| formula | space group | system | experiment | functional | remark | result |
|---|---|---|---|---|---|---|
| Sn5Si2C | P3m1 | at 4 GPa | - | HSE06 | - | calculated band gap 0.00 eV |
| GaAl3As2PSb | #6 | biaxially strained by -1% in the (001) plane | - | M11 | - | calculated smallest direct gap 4.988 eV |
| scandium niobate | #88 | - | ScNbO4 (monoclinic wolframite-type, P2/c): band gap = 4.8 eV (powder, UV-vis diffuse reflectance) | HISS | - | calculated smallest direct gap 6.172 eV |
| CuAlSTe | Cc | +3% biaxial strain in the (001) plane | - | PBEsol | doubtful | static dielectric constant 11.0 |
| Ca2MgZnGa4Al2 | #21 | - | - | PET-MAD-S 1.6 (machine-learned potential) | - | bulk modulus 58 GPa |
| Hf2SeS3 | #164 | - | - | HSE06+D3(BJ) | - | calculated band gap 1.51 eV |
| InGaB2P3Sb | Cm | - | - | r2SCAN | - | density of states within about 0.2 eV of the Fermi level 0.102 states/eV per atom |
| CdMg3O4 | #65 | - | - | PBEsol | - | static dielectric constant 14.1 |
| Ba2IrNi | #160 | - | - | LDA | - | density of states within about 0.2 eV of the Fermi level 0.903 states/eV per atom; mean Fermi velocity 2.206 10⁵ m/s; largest spin moment on one atom 0.000 μB |
| K3H2F | #164 | - | - | PBE0 | - | calculated smallest direct gap 5.883 eV |
| ditungsten carbide | #166 | - | W2C (P-3m1): formation enthalpy = -26.4 kJ/mol (298 K) | GAM | - | formation energy 0.31 eV/atom |
| CdBe7S5Se3 | #156 | biaxially strained by +1% in the (0001) plane | - | r2SCAN | - | lowest optical phonon at the zone centre (negative if imaginary) 38.65 cm⁻¹; mean electronic relative permittivity 5.284; long-wavelength refractive index (mean over directions) 2.299; birefringence (extraordinary less ordinary index) 0.039 |
| BaMgHfSe4 | P4/nbm | - | - | r2SCAN | - | static dielectric constant 7.4 |
| BaAl2O4 | Ama2 | - | BaAl2O4 (P6322): volume = 14.88 Å³/atom (diffraction) | MACE-MPA-0 (machine-learned potential) | - | volume 15.5 Å³/atom |
| VMo5Ge2 | P-4m2 | on the lattice of TiMo5Ge2 | - | PBEsol | - | phonon-limited resistivity at 300 K 22.1 μΩ cm |
| GaGeO3 | P-31m | - | - | PBEsol | - | calculated smallest direct gap 2.271 eV |
| Be2SSe | P-4m2 | -1% biaxial strain in the (100) plane | - | PBEsol | - | lowest optical phonon at the zone centre (negative if imaginary) 178.7 cm⁻¹; mean lattice thermal conductivity at 300 K 95.17 W/(m K); lattice thermal conductivity across the c axis at 300 K 105.8 W/(m K); lattice thermal conductivity along the c axis at 300 K 73.97 W/(m K); mean lattice thermal conductivity at 300 K with a single isotope of each element 132.3 W/(m K) |
| Fe7Co | #166 | - | - | HISS | - | volume 12.7 Å³/atom |
| InAl6P4Sb3 | #8 | - | - | PBEsol | - | volume 24.4 Å³/atom |
| MnZn3Te4 | #111 | biaxially strained by -1.6% in the (110) plane | - | r2SCAN | - | net magnetic moment 0.00 μB/atom |
| Ga3AlSb4 | #215 | - | - | CAM-B3LYP | - | calculated band gap 3.06 eV |
| BaSc2As2 | #139 | - | - | r2SCAN | - | formation energy -1.27 eV/atom |
| BaSrCa2O2Te2 | #156 | - | - | MN12-SX | - | calculated smallest direct gap 2.276 eV |
| Te4As3PI4 | #156 | +2.4% uniaxial deformation along [1-100], cell otherwise fixed | - | rVV10 | - | calculated smallest direct gap 0.883 eV |